DFT results

Q: What does hybrid DFT (HSE06) give for ordered W0.5Mo0.5Pd2 (110) in P4/mmm, #123 (7.7 Å film) (remark: doubtful: it includes the strain energy of another functional's geometry)?
A: The surface energy is 2.08 J/m2.

Q: What does PBEsol+D3(BJ) give for Cs2SrSnGeSe4 in Cm, #8?
A: The electron effective mass is 0.38 m_e.

Task: estimate the DFT (r2SCAN) result for Ni(Pt)^× in PtNi3Al4 in I4/mmm, #139 (32-atom cell).
Answer: mean outward shift of the defect site's first shell of neighbours -0.047 Å and largest shift of a host atom 0.116 Å

Task: estimate the DFT (r2SCAN) result for the (100) surface of PdAgF4 in C2/m (3.6 Å film).
Answer: work function 6.42 eV

Task: estimate the PET-MAD-S 1.6 (machine-learned potential) result for a neutral Ag vacancy (8-fold site) in SrAg3Al2 in Cmcm (24-atom cell, from the pure elements).
Answer: formation energy 0.92 eV

Q: What does hybrid DFT (HSE06) give for KAg3ZrSe4 in P-43m?
A: The formation energy is -0.90 eV/atom.

Task: estimate the MACE-MPA-0 (machine-learned potential) result for Ta3NbRu2 in Amm2.
Answer: transverse speed of sound in a polycrystal 2.303 km/s and elastic Debye temperature 302.9 K

Task: estimate the PBEsol+DMFT result for VCrMnGe (110) in F-43m, #216 (4.1 Å film).
Answer: largest lasting moment of a d shell in the paramagnet 2.280 μB and largest instantaneous moment of a d shell 2.978 μB

Task: estimate the hybrid DFT (HSE06) result for Rh substituting for Zn in LiNbO3-type ZnGeO3 in R3c (1 in 8).
Answer: calculated widest gap near the Fermi level 2.366 eV and calculated gap between filled and empty levels 0.000 eV

Q: What does r2SCAN+D3(BJ) give for Cl(S) in WMoS2Se2 in P-6m2, #187 (1 in 8)?
A: The calculated widest gap near the Fermi level is 0.372 eV and the calculated gap between filled and empty levels is 0.000 eV.
In experiments on WMoS2Se2 (alloy, P63/mmc), the optical gap is 1.74 eV (nanostructure, UV-Vis absorbance).

Q: What does HISS give for the (010) surface of TiWO5 in Cm (5.7 Å film)?
A: The calculated band gap is 3.61 eV.

Task: estimate the DFT (r2SCAN) result for Ag(Pd) (site 2 of 2) in TiAl3-type TaPd3 (1 in 27).
Answer: lattice constant a 3.889 Å, lattice constant c 8.058 Å, mean distance from the doped site to its 12 nearest neighbours 2.802 Å and change in volume per atom 0.377 %

Task: estimate the hybrid DFT (HSE06) result for InHBr (001) in C2/m, #12 (17.9 Å film).
Answer: electron affinity 2.69 eV

Task: estimate the rVV10 result for Nb2WVS8 in Pmm2, #25.
Answer: formation energy -1.05 eV/atom

Task: estimate the PET-OMat-S (machine-learned potential) result for Ta2V4RhNi in Pm, #6.
Answer: bulk modulus 196 GPa

Q: What does EV93 give for LiBeAs in P63mc, #186?
A: The hole mass (harmonic mean over directions) is 0.230 m_e.

Task: estimate the hybrid DFT (HSE06) result for CdHg4SeTe4 (010) in Imm2, #44 (9.1 Å film).
Answer: electron affinity 4.17 eV

Q: What does hybrid DFT (HSE06) give for the (100) surface of CaPd2GeSi in I4mm (6.3 Å film)?
A: The calculated band gap is 0.00 eV.

Q: What does MS-B86bl give for the (110) surface of Zr4N in Cmce (5.6 Å film) (remark: doubtful: it includes the strain energy of another functional's geometry)?
A: The surface energy is 2.10 J/m2.

Task: estimate the DFT (LDA) result for Sb(In) in indium(III) arsenide (1 in 16) (remark: doubtful).
Answer: substitution energy 1.72 eV

Q: What does HSEsol give for the (010) surface of CdSnAsSb in Cc (17.9 Å film) (remark: doubtful: it includes the strain energy of another functional's geometry)?
A: The surface energy is 0.53 J/m2.

Q: What does DFT-PBEsol give for V(Mn)^× (site 2 of 2) in RuMn3S6 in R-3, #148 (30-atom cell) (remark: not the ground state)?
A: The density of states within about 0.4 eV of the Fermi level is 0.546 states/eV per atom, the spin polarisation near the Fermi level is -11.65 %, the net spin moment of the cell is 19.51 μB and the largest spin moment on one atom is 2.519 μB.

Task: estimate the HSE03 result for YSc2Te4 (001) in C2/m, #12 (19.2 Å film) (remark: doubtful: it includes the strain energy of another functional's geometry).
Answer: surface energy 0.90 J/m2

Task: estimate the DFT-PBEsol result for a neutral N interstitial in BaAgGa6 in P4/mmm (32-atom cell) (remark: doubtful: the average over energy may be far from the value at the Fermi level itself, and can even change the other way).
Answer: density of states within about 0.4 eV of the Fermi level 0.283 states/eV per atom

Task: estimate the PET-MAD-S 1.6+D3(BJ) (machine-learned potential) result for Bi4Se3Te3 in Cm.
Answer: volume 31.6 Å³/atom

Q: What does MACE-MPA-0 (machine-learned potential) give for NiCu3Ag3Zn in Amm2, #38?
A: The formation energy is 0.09 eV/atom.

Q: What does hybrid DFT (HSE06) give for Co3IrAl4 in Pmmm, #47?
A: The calculated band gap is 0.00 eV.

Task: estimate the hybrid DFT (HSE06) result for SnGePt2O8 in Immm, #71.
Answer: electron effective mass 0.29 m_e

Task: estimate the hybrid DFT (HSE06) result for Mg3Ag3Zn2 (100) in Immm, #71 (5.0 Å film).
Answer: density of states within about 0.2 eV of the Fermi level 0.398 states/eV per atom

Task: estimate the OFR2 result for Bi(Te) (site 4 of 5) in Pt5S2Se3Te5 in P3m1, #156 (1 in 15).
Answer: density of states within about 0.4 eV of the Fermi level 0.318 states/eV per atom

Task: estimate the DFT (r2SCAN) result for Li4SO3H4 in Pm, #6.
Answer: electron effective mass 0.53 m_e

Q: What does M11 give for BaSrPbS4 in P21/m, #11?
A: The median energy of the optical transitions is 11.43 eV.